| Compound | Symmetry | Method | Volume per atom [Å^3/atom] | experiment |
|---|---|---|---|---|
| Ni₁₄PdPt | Amm2, no. 38 | r2SCAN | 11.3 | - |
| Ta₃Nb₂W₃ | Immm, no. 71 | r2SCAN | 17.1 | - |
| CH₈N₄O₄S | P1̄, no. 2 | r²SCAN+rVV10 | 8.4 | - |
| CaGdGa₃O₇ | Cmm2, no. 35 | r2SCAN | 13.4 | - |
| SrCo2Fe(PO4)3 | Imma | r²SCAN+U | 12.0 | - |
| Fr₂NaPuCl₆ | Fm3̄m, no. 225 | r²SCAN+rVV10 | 31.7 | - |
| SrCa₂Ga₂Al₂ | R3̄m, no. 166 | r2SCAN | 26.0 | - |
| La₂Pd₆Sb₃ | P6̄2m, no. 189 | r2SCAN | 21.8 | - |
| Y-211 (Y211) | - | r²SCAN+U | 13.7 | volume = 13.65 Å³/atom (diffraction) |
| indium fluoride | Pnma, no. 62 | r2SCAN | 15.5 | InF3 (R-3c): volume = 15.19 Å³/atom (diffraction) |
| C₈H₄N₂ | Pmn2₁, no. 31 | r²SCAN+rVV10 | 11.4 | volume = 12.17 Å³/atom (295 K, diffraction) |
| Th₂ScB₆C₃ | P6/mmm, no. 191 | r2SCAN | 11.4 | - |
| RbAgPb2Cl7 | I-4m2 | r²SCAN+rVV10 | 29.3 | - |
| HoHSe | P6̄m2, no. 187 | r2SCAN | 16.2 | - |
| YbAuSi | Imm2, no. 44 | r2SCAN | 19.5 | volume = 19.49 Å³/atom (diffraction) |
| Na6VI8 | Fm-3m | r²SCAN+U+rVV10 | 33.8 | - |